We ran r2SCAN+rVV10 on Sr₂C₂S in R-3m and found that its net magnetization is 0.00 μ_B/atom.
We ran r2SCAN on Ca₂Os₂O₇ in P3₁21 and found that its net magnetization is 0.00 μ_B/atom.
When NiHfSe₄ in P2 is calculated with r2SCAN+rVV10, the net magnetization is 0.00 μ_B/atom.
When HfTe₃ (hafnium tritelluride) in P2₁/m is calculated with optB86b-vdW, the net magnetization is 0.00 μ_B/atom.
We ran r2SCAN+rVV10 on La2Th2Pu in Immm and found that its net magnetization is 0.00 μ_B/atom.
When YMgAuO₃ in P3 is calculated with r2SCAN, the net magnetization is 0.00 μ_B/atom.
When Sn3Si3Bi in P3m1 is calculated with r2SCAN, the net magnetization is 0.00 μ_B/atom.
We ran r2SCAN on Ba₄Lu₂O₄(O₂)₃ in P2/c and found that its net magnetization is 0.00 μ_B/atom.
We ran r2SCAN on Ti8Co2CuC8 in P4/nmm and found that its net magnetization is 0.00 μ_B/atom.
We ran r2SCAN+U on Ni₅SnO₄(BO₃)₂ in P2₁/c and found that its net magnetization is 0.00 μ_B/atom.
When ZnWN₂ in P6₃mc is calculated with r2SCAN, the net magnetization is 0.00 μ_B/atom.
We ran PBEsol on full-Heusler Co₂FeGa and found that its net magnetization is 1.25 μ_B/atom. In experiments on it, the saturation moment per atom is 1.26 μB.
We ran r2SCAN+U on Fe₂AlCrO₆ in Pna2₁ and found that its net magnetization is 0.00 μ_B/atom.
When GeW2O7 in P21/c is calculated with r2SCAN+U+rVV10 (remark: the magnetic order is undecided), the net magnetization is 0.00 μ_B/atom.
When Zr3MnCuAs4 in P63mc is calculated with r2SCAN, the net magnetization is 0.00 μ_B/atom.
When Ho₄Ga₂AlSi₂ in Cmcm is calculated with r2SCAN (remark: 4f moments left out; the magnetic order is undecided), the net magnetization is 0.05 μ_B/atom.